Q: What does DFT-PBEsol give for In2Al2NAs3 in P3m1, trigonal (on the lattice of In2Ga2NAs3)?
A: The theoretical band gap Eg is 0.0 eV.

Task: estimate the hybrid DFT (HSE06) result for VNbCo6 in P-6m2, hexagonal.
Answer: theoretical band gap Eg 0.0 eV

Task: estimate the r2SCAN+rVV10 result for FePb2C6As6 in P-31m.
Answer: formation energy per atom 1.2 eV/atom

Q: What does hybrid DFT (HSE06) give for stannite Cu2ZnGeS4 in I-42m (+3% uniaxial strain along [001])?
A: The absorption edge at α = 10 μm⁻¹ is 3.085 eV, the power reflection coefficient at 589 nm is 20.77 %, the refractive index at 589 nm is 2.672, the absorption index k at 589 nm is 0.067, the refractive index at 193 nm is 2.547 and the absorption index k at 193 nm is 1.292.
Measurements on unstrained Cu2ZnGeS4 (I-4) find a refractive index of 2.65 (at 886 nm, variable-angle spectroscopic ellipsometry).